Simulation summary

GFN1-xTB (tight binding) gives Ga2PAs (R3m) a V/N of 23 Å³ per atom.
DFT-LDA gives palladium (Pd) ((001)-plane biaxial strain: -3%) a N(E) within ~0.2 eV of EF of 1.955 states/eV per atom, an average Fermi velocity of 3.225 10⁵ m/s, an elastic strain energy of 14.99 meV/atom and an average of the two in-plane principal stresses (tension taken as positive) of -6.513 GPa.
As measured, unstrained LaCrGe3 (P63/mmc) has a volume of 19.20 Å³/atom (295 K, diffraction). r²SCAN+rVV10 predicts that LaCrGe3 (P63/mmc) (-2% biaxial strain in the (0001) plane) (remark: doubtful) has a V/N of 19 Å³ per atom.
PET-OMat-S (machine-learned potential) predicts that Y3GaAl2N6 (P3m1, no. 156) has a Voigt–Reuss–Hill shear modulus of 37.56 GPa, a modulus of elasticity (Hill average) of 102.5 GPa, an elastic stiffness c11 of 183.5 GPa, an elastic stiffness c12 of 80.10 GPa, an elastic stiffness c13 of 104.2 GPa and an elastic stiffness c33 of 192.3 GPa.
MACE-MPA-0 (machine-learned potential) gives HfTaC2 (Cm, no. 8) ((001)-plane biaxial strain: -2%) a V/N of 11 Å³ per atom.
In the lab, Au (Fm-3m) shows a shear modulus of 27 GPa (approximate value), a Young's modulus of 82.7 GPa (298 K), a C11 of 186 GPa (fcc) and a C12 of 157 GPa (fcc). DFT (PBEsol) predicts that gold (Au) has a N(E) within ~0.2 eV of EF of 0.286 states/eV per atom, an average Fermi velocity of 13.36 10⁵ m/s, a Voigt–Reuss–Hill shear modulus of 25.43 GPa, a modulus of elasticity (Hill average) of 72.74 GPa, an elastic stiffness c11 of 191.9 GPa and an elastic stiffness c12 of 163.6 GPa.
DFT-LDA gives V2SSe2 (P-3m1, no. 164) (at p = 2 GPa) (remark: doubtful: the run may have ended in a false, metastable or unconverged electronic or spin state) a total magnetic moment per atom of 0.3 μ_B/atom.
PET-MAD-S 1.6 (machine-learned potential) predicts that HgZnTe2 (R3m, no. 160) ((0001)-plane biaxial strain: +2.4%) has a lowest Γ-point phonon frequency excluding acoustic modes (imaginary reported as negative) of 30.69 cm-1.
TPSS gives Al8As7Sb (Pm, no. 6) (-1.2% [010] uniaxial strain) (remark: doubtful) an electron band mass of 0.31 mₑ.
DFT (PBE) gives Hf2ZrC2N (P-3m1) a N(E) within ~0.2 eV of EF of 0.163 states/eV per atom.
GW (G₀W₀@PBE) gives BaPbSn2O6 (P4/mmm, no. 123) a calculated lowest direct band-gap energy E_dir of 3.164 eV.
PBE+D3(BJ) gives Zn4Te3S (Cm, no. 8) (ordered P1 structure with 46% unlike-atom pairs) (remark: doubtful: it includes the strain energy of another functional's geometry) an energy relative to the ordered Cm structure of -9.616 meV/atom.
r²SCAN+rVV10 gives LaTiFe4Si4 (C2/m, no. 12) a calculated band gap Eg of 0.0 eV.
MS2 gives NiCu5 (C2/m, no. 12) ((001)-plane biaxial strain: -2.25%) a N(E) within ~0.2 eV of EF of 0.407 states/eV per atom, an elastic strain energy of 14.24 meV/atom and an average of the two in-plane principal stresses (tension taken as positive) of -9.248 GPa.
PBE0@PBE predicts that HfZr3S8 (P-43m, no. 215) has a calculated band gap Eg of 2.8 eV.
When Al0.5Ga0.5N (alloy, P63mc) is measured, the electronic permittivity is 4.4 (film, in the basal plane, infrared ellipsometry). r2SCAN meta-GGA gives GaAlN2 (Pmc2_1, no. 26) (-2% [010] uniaxial strain) a lowest Γ-point phonon frequency excluding acoustic modes (imaginary reported as negative) of 150.1 cm-1, a mean high-frequency relative permittivity of 4.741 and an orientationally averaged refractive index in the long-wavelength limit of 2.177.
In experiments on BaSrTi2O6 (alloy, Pm-3m), the smallest direct gap is 3.96 eV (film, optical transmittance). HSE06 hybrid DFT predicts that BST50 (BaSrTi2O6) (Pmm2, no. 25) (+1.6% [001] uniaxial strain) has a calculated lowest direct band-gap energy E_dir of 3.748 eV.
RPBE gives HfSc3N4 (Pm-3m, no. 221) a N(E) within ~0.2 eV of EF of 0.151 states/eV per atom.
rSCAN gives La2CoAlO6 (P4/mmm) a total magnetic moment per atom of 0.2 μ_B/atom.
GFN1-xTB (tight binding) gives Ga2AlAs3 (Imm2, no. 44) (+3% [010] uniaxial strain) an elastic strain energy of 4.591 meV/atom and an axial stress under uniaxial loading (tensile positive) of 2.057 GPa.
r2SCAN meta-GGA gives Ca2In2O5 (Ima2) (-0.5% biaxial strain in the (001) plane) (remark: doubtful) a harmonic mean of the directional hole effective masses of 0.919 mₑ.
DFT (PBEsol) predicts that Cr3GeP (P-42_1m, no. 113) has a calculated band gap Eg of 0.0 eV.
DFT (PBEsol) gives Al2AsP (P3m1, no. 156) (remark: without LO-TO splitting) a highest phonon wavenumber at q = 0 (without LO–TO splitting) of 413 cm-1.
DFT (PBEsol) gives 4H-germanium ((0001)-plane biaxial strain: -2%) an average of the two in-plane principal stresses (tension taken as positive) of -3.516 GPa.